Simulation summary

Calculations on Li2ZrMoO6 in R3 with PBE0@PBE yield a computed maximum gap around the Fermi energy of 5.740 eV and a computed energy separation between the highest filled and lowest empty states of 5.740 eV. Calculations on the (100) surface of MgZnF4 in Cmmm (12.9 Å film) with HSE06@PBE yield an electron affinity of 3.80 eV. With DFT-r2SCAN, we obtain for P on the S site (PS) in a sheet of InS (dopant: P, 5.56%) a net spin magnetization integrated over the cell of 1 Bohr magnetons and a maximum site-projected spin moment of 0.269 Bohr magnetons. With DFT-r2SCAN, we obtain for Sr2HfRuO6 in I4/m (remark: doubtful: it includes the strain energy of another functional's geometry) a formation enthalpy of -2.84 eV atom⁻¹. Calculations on Bi substituting for Pb (site 3 of 3) in Pb6SeTe5 in P-3m1 (1 in 18) with DFT-r2SCAN yield an energy of substitution of 1.35 eV. As measured, PbS (Fm-3m) has an electron affinity of 4.6 eV (300 K). With DFT-PBE, we obtain for the (001) surface of galena (PbS) in Fm-3m (15.0 Å film) an electron affinity of 3.52 eV. Calculations on a Mn$_2$NiAuSb$_2$(11$\bar{2}$0) slab in R3m, rhombohedral (4.3-Å-thick slab) with DFT-PBEsol yield an average nearest-neighbor distance of 2.458 Å, a z$_{max}$ − z$_{min}$ of the slab's atomic positions of 2.521 Å and a shortest nearest-neighbor distance of 2.351 Å. With DFT-PBE, we obtain for WMo$_3$Te$_8$ in Pmm2, orthorhombic a computed maximum gap around the Fermi energy of 0.881 eV and a computed energy separation between the highest filled and lowest empty states of 0.881 eV. Calculations on a neutral Zr-on-Ta antisite defect (ZrTa) in ZrTaC$_2$ in R$\bar{3}$m, rhombohedral (calculated in a cell of 28 atoms) with DFT-r2SCAN yield an electronic density of states near the Fermi level (within about 0.4 eV) of 0.255 states/eV per atom. Calculations on a Zr$_2$NbN$_3$(10$\bar{1}$0) slab in P$\bar{3}$m1, trigonal (11.0-Å-thick slab) with optB88-vdW (remark: doubtful: it includes the strain energy of another functional's geometry) yield a surface energy per unit area of 2.70 J m⁻². Calculations on a WGeSi(100) slab in I4mm, tetragonal (4.9-Å-thick slab) with DFT (LDA) yield an electronic density of states near the Fermi level (within about 0.2 eV) of 0.487 states/eV per atom. Calculations on a chalcopyrite CuAlS$_2$(110) slab (9.4-Å-thick slab) with r2SCAN+D3(BJ) (remark: doubtful: it includes the strain energy of another functional's geometry) yield a surface energy per unit area of 0.80 J m⁻². With DFT (LDA), we obtain for W2SSeTe2 in P3m1 a computed maximum gap around the Fermi energy of 0.269 eV and a computed energy separation between the highest filled and lowest empty states of 0.269 eV. In the lab, WSSe (alloy, P63/mmc) shows an optical gap of 1.77 eV (1 layer, micro-photoluminescence peak). With DFT (LDA), we obtain for a 2D sheet of WSSe in P$\bar{3}$m1, trigonal (N = 4 layers) a computed lowest direct bandgap of 1.796 eV. Calculations on Ag$_2$LiCl$_2$Br in P3m1, trigonal with PET-OMat-S (machine-learned potential) yield a formation enthalpy of -0.94 eV atom⁻¹. With DFT-PBEsol, we obtain for a (110)-cut slab of PtAgCuZn (roughly 9 angstroms thick, using the ordered phase's crystallographic axes, outermost silver atoms replaced by gold) an average nearest-neighbor distance of 2.596 Å, a geometric thickness (center to center of the outermost atoms) of 6.981 Å and a distance from a substituted site to the nearest host atom in the film of 2.647 Å. Calculations on Ti$_5$NiBSi$_2$ in Amm2, orthorhombic with DFT-PBE (remark: doubtful: it includes the strain energy of another functional's geometry) yield a formation enthalpy of -0.62 eV atom⁻¹. When undoped Sb2Se3 (orthorhombic, Pnma) is measured, the band gap is 1.2 eV. With PBE+D3(BJ), we obtain for As on the Se site (AsSe) (3-fold site) in antimonselite (Sb$_2$Se$_3$) (dopant: As, 4.17%) a computed maximum gap around the Fermi energy of 0.578 eV and a computed energy separation between the highest filled and lowest empty states of 0.000 eV. With DFT-PBE, we obtain for a TaNbN(11$\bar{2}$0) slab in P3m1, trigonal (7.7-Å-thick slab) an electron work function of 3.62 eV. Calculations on an Ir$_3$Rh(010) slab in C2/m, monoclinic (8.1-Å-thick slab) with DFT-r2SCAN (remark: doubtful: it includes the strain energy of another functional's geometry) yield a surface energy per unit area of 3.04 J m⁻². With DFT-r2SCAN, we obtain for a (001)-oriented surface of hessite (Ag$_2$Te) (15.2-Å-thick slab) (remark: doubtful: it includes the strain energy of another functional's geometry) a surface energy per unit area of 0.47 J m⁻². With DFT-PBE, we obtain for the (010) surface of VSn2 in Fddd (7.1 Å film) a computed E$_g$ of 0.00 eV. Calculations on Cs$_4$SnPb$_3$I$_{12}$ in Im$\bar{3}$m, cubic with DFT-PBEsol yield an electron effective mass of 0.13 m0. With HSE06@PBE, we obtain for a Rb$_3$BrI$_2$(110) slab in P4/mmm, tetragonal (12.1-Å-thick slab) a computed E$_g$ of 4.32 eV. Calculations on Ti on the W site (TiW) in W$_2$C in P$\bar{3}$1m, trigonal (dopant: Ti, 5.56%) with SCAN yield an electronic density of states near the Fermi level (within about 0.4 eV) of 0.482 states/eV per atom. With PBE0, we obtain for F on the O site (FO) in 2H delafossite CuGaO$_2$ (dopant: F, 25%) a computed energy separation between the highest filled and lowest empty states of 0.000 eV. Calculations on CoAg$_3$ in Pm$\bar{3}$m, cubic with EAM (force field) (remark: not the ground state) yield a volume of 15.6 Å³/atom. Calculations on Sc$_3$Al$_2$InN$_6$ in Cm, monoclinic with DFT-r2SCAN yield a formation enthalpy of -1.45 eV atom⁻¹. Calculations on an Y$_2$GaInN$_4$(11$\bar{2}$0) slab in R$\bar{3}$m, rhombohedral (5.0-Å-thick slab) with DFT-r2SCAN yield an electron affinity of 3.20 eV. With DFT-r2SCAN, we obtain for Y on the Hf site (YHf) in HfZrO$_4$ in P$\bar{4}$m2, tetragonal (dopant: Y, 25%) a net spin magnetization integrated over the cell of 1 Bohr magnetons and a maximum site-projected spin moment of 0.082 Bohr magnetons. Calculations on InGaN$_2$ in R$\bar{3}$m, rhombohedral with DFT-PBE yield a volume of 11.4 Å³/atom. Calculations on a (11$\bar{2}$0)-cut slab of SrGaAl (about 11 Å thick, with indium in place of the outermost aluminum) with AM05 yield an electron work function of 3.41 eV.